DFT results

PbCd5S6 (space group Pm) | TASK | computed largest Eg near the Fermi energy 2.585 eV | computed occupied-unoccupied gap 2.585 eV
CsMg2Cd2As3 (space group P-4m2), Ba substituting for Cs, 1 in 4 | r²SCAN | computed largest Eg near the Fermi energy 1.041 eV | computed occupied-unoccupied gap 0.000 eV
Rb2Pt3S4 (space group Fmmm), neutral S_{i}, supercell size: 36 atoms | evGW0@PBEsol | computed largest Eg near the Fermi energy 2.175 eV | computed occupied-unoccupied gap 2.175 eV
ZnSnPAs (space group I212121), Au_{Zn}, substituted fraction x = 1/8 | HSE06 | computed largest Eg near the Fermi energy 0.622 eV | computed occupied-unoccupied gap 0.000 eV
cubic antiperovskite Na3TeH, neutral V_{Te}, supercell size: 40 atoms | GGA-PBEsol | computed largest Eg near the Fermi energy 1.249 eV | computed occupied-unoccupied gap 0.387 eV
beta-zinc(II) oxalate, Hg_{Zn}, substituted fraction x = 1/6 | HSE06+D3(BJ) | computed largest Eg near the Fermi energy 4.821 eV | computed occupied-unoccupied gap 4.821 eV
Co2Mn3O8 (space group C2/m), neutral Mn-on-Co antisite, 26-atom cell | r2SCAN+rVV10 | computed largest Eg near the Fermi energy 0.734 eV | computed occupied-unoccupied gap 0.734 eV
CaTiO3 (calcium titanium oxide) (space group R-3), neutral Ca_{Ti}, supercell size: 40 atoms | HSE12s (remark: doubtful) | computed largest Eg near the Fermi energy 2.795 eV [observed: undoped CaTiO3 (Pnma): band gap 3.3 eV (powder, diffuse reflectance)]